Simulation summary

wurtzite GaN (P63mc) by r2SCAN → polycrystalline shear modulus G 112 GPa, E_iso 280 GPa, ν_iso 0.253, stiffness matrix element C11 347 GPa, stiffness matrix element C12 122 GPa, stiffness matrix element C13 91.9 GPa; vs observed: shear modulus 121 GPa (hexagonal, Voigt average of measured single-crystal stiffnesses), Young's modulus 290 GPa, Poisson's ratio 0.23 (biaxial strain, survey of literature data, x-ray lattice strain), C11 390 GPa (wurtzite, single crystal, bulk), C12 145 GPa (wurtzite), C13 106 GPa (wurtzite, single crystal, bulk)
ThSi2-type USi2 by HSE06 → formation energy -0.60 eV atom⁻¹; vs observed: formation enthalpy -129.7 kJ/mol (tetragonal, 298 K)
monoclinic WO2 by MS2 → calculated electronic band gap 0.00 eV
Zr2Co (I4/mcm, #140) by PBE0 (remark: in its own antiferromagnetic order) → total magnetic moment per atom 0.00 μB per atom
C16 Zr2Ni (I4/mcm, #140) by r2SCAN+rVV10 → stiffness matrix element C33 165 GPa, stiffness matrix element C44 25.4 GPa, stiffness matrix element C66 5.0 GPa; vs observed: C33 144.8 GPa (single crystal, 293 K), C44 23.99 GPa (single crystal, 293 K), C66 9.66 GPa (single crystal, 293 K)
delafossite AgInO2 (R-3m) by HSE06+D3 → a-axis lattice constant 3.255 Å, c lattice constant 18.810 Å; vs observed: a = 3.276, c = 18.875 Å (3-layer polytype, powder X-ray diffraction)
cubic Laves phase NbCr2 by PBE+D3 → Nb spin moment 0.00 μB, Cr spin moment 0.00 μB
TlSe-type TlS by r2SCAN → c lattice constant 6.901 Å; vs observed: a = 7.79, c = 6.8 Å (TlSe type (B37), tetragonal, X-ray diffraction)
RhSb3 (Im-3) by PBE+D3 → formation energy -0.38 eV atom⁻¹; vs observed: formation enthalpy -135.2 kJ/mol (powder, high-temperature direct synthesis calorimetry)
Ruddlesden-Popper Ba3Zr2S7 (P42/mnm, #136) by LAK → atomic volume 27.7 Å³ per atom; vs observed: volume 26.32 Å³/atom (153 K, diffraction)
orthorhombic CsPbBr3 (Pnma, #62) by PBE → a-axis lattice constant 8.530 Å, cell length b 11.894 Å, c lattice constant 8.262 Å; vs observed: a = 5.874 Å (perovskite, on the paper's own axes)
Zr2SnC MAX phase (P63/mmc, #194) by HSEsol → a-axis lattice constant 3.325 Å, c lattice constant 14.610 Å; vs observed: a = 3.358, c = 14.57 Å (211 MAX phase)
Pd2Al (Pnma, #62) by r2SCAN+D4 → atomic volume 14.2 Å³ per atom
spinel ZnCr2S4 by vdW-DF2 → a-axis lattice constant 10.275 Å; vs observed: a = 9.983 Å (cubic spinel, powder, 300 K, X-ray diffraction)
RhPb (P6/mmm, #191) by optB88-vdW → a-axis lattice constant 5.758 Å, c lattice constant 4.511 Å; vs observed: a = 5.678, c = 4.428 Å (CoSn type, X-ray diffraction)
rock-salt LaTe (Fm-3m) by revPBE → formation energy -1.58 eV atom⁻¹; vs observed: formation enthalpy -279.2 kJ/mol (298 K, Knudsen effusion mass spectrometry)
γ′-Ni3Al by LDA → stiffness matrix element C33 286 GPa, stiffness matrix element C44 152 GPa, stiffness matrix element C66 152 GPa; vs observed: C44 125.8 GPa (cubic, single crystal)
zinc-blende AlAs (F-43m) by r2SCANh → top Γ-point phonon frequency ν_max with the long-range dipole-dipole (LO-TO) correction 404 cm⁻¹, νLO(Γ) 404 cm⁻¹; vs observed: zone-centre LO phonon 403 cm⁻¹ (approximate value)
Cs3Cu2I5 (Pnma) by HSEsol → formation energy -1.18 eV atom⁻¹
As2O5 (P212121, #19) by MACE-MPA-0 (a learned potential that was trained on PBE), at its own relaxed structure and not DFT's → formation energy -1.00 eV atom⁻¹; vs observed: formation enthalpy -924.9 kJ/mol
ScAlO3 perovskite by vdW-DF2 → atomic volume 9.9 Å³ per atom; vs observed: volume 9.30 Å³/atom (293 K, diffraction)
CuCrO2 (R-3m) by optB86b-vdW → Cr spin moment 2.30 μB; vs observed: ordered moment 2.8 μB (for Cr, give or take 0.2, the largest moment of an elliptical helix, at 5 K, by neutron diffraction, on a single crystal)
hauerite (MnS2) (Pa-3) by OFR2 (remark: in its own antiferromagnetic order) → total magnetic moment per atom 0.00 μB per atom
wolframite InTaO4 (P2/c, #13) by MS2 → atomic volume 12.1 Å³ per atom; vs observed: volume 11.98 Å³/atom (diffraction)